Computed values

compound	symmetry	case	theory	V/N [Å³/atom]	lab value
Hg$_4$SrGe$_3$	P4/mmm, #123	-	DFT-r2SCAN	24.5	-
PtNiNb$_2$	P2/m, #10	-0.75% equibiaxial strain in (001)	DFT-r2SCAN	15.1	-
RbCdCO3F	P-6m2	-	SevenNet-0 (machine-learned potential)	15.2	RbCdCO3F (P-6c2): volume 15.23 Å³/atom (293 K, diffraction)
Zn$_2$WHf$_5$	I4/mmm, #139	-	PET-OMAD-S (machine-learned potential)	18.7	-
Pd2Al	I4/mcm	-	DFT-HSE06	14.8	-
Ti$_2$LuMg$_3$N$_3$O$_3$	C2/m, #12	-	DFT-HSE06	10.2	-
HgTe	Pnma	-	DFT (LDA)	30.7	HgTe (F-43m): volume 33.85 Å³/atom (diffraction)
MgLi2SiS4	I-42m	-	DFT-PBEsol	19.7	-
CsInTe	Cmcm	-	DFT-PBEsol	40.9	-
MoWNbTa	F-43m, #216	+1.5% uniaxial strain parallel to [001]	MS2	16.6	-
La$_2$MgTe$_4$	R-3m, #166	-	rev-vdW-DF2	35.3	-
Mo$_2$ZrS$_8$	P-3m1, #164	-	GFN1-xTB (tight binding)	24.1	-